Simulation summary

MgLaCuP2 (space group P3m1) by OFR2 → formation energy from the elements -1.00 eV atom⁻¹
KBiIn2I5Cl (space group P1) by DFT-HSE06 → formation energy from the elements -0.86 eV atom⁻¹
Au3TaSe4 (space group P-43m) by DFT-r2SCAN → formation energy from the elements -0.36 eV atom⁻¹
Pt2Al3 (space group P-3m1) by DFT (LDA) → formation energy from the elements -0.98 eV atom⁻¹; vs lab value: formation enthalpy = -475 kJ/mol (quoted from the de Boer and Pretorius compilations)